First-principles data

- orthorhombic calcium metagermanate perovskite, S in an interstitial position: the study of a defect (r2SCAN, against HSE06's band edges) defect formation energy (DFE) with E_F at the center of the band gap, under defect-favoring growth conditions 5.75 eV, energy to form the interstitial from its elemental reservoir at a mid-gap Fermi level 5.46 eV
- CdCu₂S₂SnTe₂ (C2), temperature: 300: r2SCAN+rVV10 r2SCAN Boltzmann-transport lattice thermal conductivity κ_l along the best-conducting direction at 300 K 4.14 W/(m K), Tr(κ_L)/3 of the isotopically pure material at 300 K (BTE, r2SCAN functional) 3.98 W/(m K), proportion of heat-carrying phonon scattering due to four-phonon interactions in an r2SCAN BTE calculation at 300 K 17.3 %, phonon MFP at 50% of cumulative κ_L at 300 K from the Boltzmann transport equation with r2SCAN 101.7 nm, BTE-calculated LTC along the a axis at 300 K using r2SCAN 3.83 W/(m K), r2SCAN lattice thermal conductivity κ_L in the b direction at 300 K from the phonon Boltzmann equation 4.14 W/(m K)
- intermetallic Mn₄Ni₁₅Ga (P4/mmm), B in an interstitial position: r2SCAN meta-GGA binding energy of a single interstitial B atom 0.44 eV, relaxation volume of one B interstitial 8.2 Å³, ΔM_tot of the cell on adding one B atom -0.82 μ_B
- Nb₄MoSe₁₀ (niobium molybdenum selenide) (R3m): r2SCAN meta-GGA average volume per atom 23.1 Å^3/atom
- zinc blende silver iodide: r2SCAN+rVV10 calculated density 5.59 g cm⁻³, energy above the convex hull of competing phases 20 meV per atom, E_coh 2.54 eV/atom [measured: density 5.67 g/cm³ (sphalerite); AgI (phase not stated): cohesive energy 109 kcal/mol]
- (100) intermetallic GdCu₄Hg surface (F4̄3m): r2SCAN meta-GGA specific surface energy 1.50 J m-2
- Sr₂₃BeHf₄O₃₂ (strontium beryllium hafnium oxide) (Cmmm): HSE06 hybrid DFT theoretical band gap E_g 4.38 eV
- Ta2Nb3 (I4/mmm), (112) surface: r2SCAN meta-GGA electron work function 4.10 eV
- CoTeO3 (Pnma): HSE06 hybrid DFT theoretical band gap E_g 3.86 eV
- In2TeSe2 (R-3m): r2SCAN+rVV10 calculated density 6.31 g cm⁻³, E_coh 3.18 eV/atom, electronic density of states at the Fermi level N(E_F) 0.169 per eV per atom
- GdBiTe₃ (gadolinium bismuth telluride) (R3̄m): r2SCAN+rVV10 bulk modulus B_0 27 GPa
- HfAs2 (Pnma), (001) surface: r2SCAN meta-GGA specific surface energy 1.11 J m-2
- Ba₁₁Sr₄ScO₁₆ (barium strontium scandium oxide) (I4/mmm): r2SCAN0 theoretical band gap E_g 0.00 eV
- C₃O₂Y₈ (C2/m): DFT-LDA formation enthalpy -1.27 eV/atom
- intermetallic ZrSn₂ (Fddd): r2SCAN meta-GGA average volume per atom 22.8 Å^3/atom
- Mg18Hg17MnS36 (C2): r2SCANh average volume per atom 24.0 Å^3/atom
- Sr₃Zn₂Sb₄ (strontium zinc antimonide) (C2/m): r2SCAN meta-GGA calculated density 5.39 g cm⁻³, energy above the convex hull of competing phases 9 meV per atom, E_coh 2.92 eV/atom, electronic density of states at the Fermi level N(E_F) 0.10 per eV per atom
- MgMoN2 (P63/mmc): r2SCAN meta-GGA area-weighted mean surface energy from the Wulff construction 2.702 J m-2, percentage area of the main crystallographic form in the equilibrium habit 37 %, degree of flatness of the equilibrium particle shape 1.01, elongation of the Wulff polyhedron 1, Wulff shape sphericity Ψ 0.95, E_form (5 nm NP) -0.861 eV/atom
- lithium pyrosilicate (P4̄2₁m): r2SCAN meta-GGA formation enthalpy -2.61 eV/atom
- La8Zn7C8Sb (Cm): GGA-PBEsol bulk modulus B_0 66 GPa
- B₁₂C₂Mg (Imma): r2SCAN+rVV10 average volume per atom 7.2 Å^3/atom
- (010) CSbTi₃ surface (Cmcm): r2SCAN meta-GGA (remark: on the first side of (010), with the saddle 0.26 eV below the gas) dissociative adsorption barrier of gas-phase H₂ (r2SCAN) 0 eV
- (100) intermetallic SrAuSn₃ surface (I4mm): r2SCAN meta-GGA specific surface energy 0.46 J m-2
- Mg₂N₃P (Cmc2₁): QSGW with the vertex quasiparticle band gap from QSGW including vertex corrections 6.22 eV, vertex-corrected QSGW direct band gap 7.09 eV [measured: band gap 5.0 eV (powder, diffuse reflectance)]
- PbMg₇Sc₁₆O₃₂ (lead magnesium scandium oxide) (P4̄3m): r2SCAN, Reuss's bound at 300 K bulk modulus (Reuss bound) at 300 K calculated with r²SCAN 147.6 GPa
- Fe2AlB2 (Cmmm): r2SCAN meta-GGA G-modulus 157 GPa, E 383 GPa [measured: shear modulus 107.7 GPa (298 K, mechanical resonance), Young's modulus 264.5 GPa (298 K, mechanical resonance)]
- intermetallic CeNi₃In₆ (Pmmn): r2SCAN meta-GGA (remark: the magnetic order is undecided) net magnetization 0.00 Bohr magnetons per atom
- (011̄5) intermetallic MoCr₇ surface (R3̄m): r2SCAN meta-GGA electron work function 3.95 eV
- CuHg8Cd3Te12 (P1): r2SCAN+rVV10 calculated density 7.28 g cm⁻³, energy above the convex hull of competing phases 13 meV per atom, E_coh 2.07 eV/atom, electronic density of states at the Fermi level N(E_F) 0.21 per eV per atom
- CuBe₂GaTe₄ (copper beryllium gallium telluride) (I4̄): DD-r2SCANH with spin-orbit coupling smallest vertical gap relative to the band gap E_g, both from DD-r2SCANH 0.24 eV
- NaLiS (sodium lithium sulfide) (P4/nmm): r2SCAN+rVV10 theoretical band gap E_g 3.89 eV
- LiSrYS₃ (lithium strontium yttrium sulfide) (C2/m): r2SCAN meta-GGA theoretical minimum direct energy gap 2.22 eV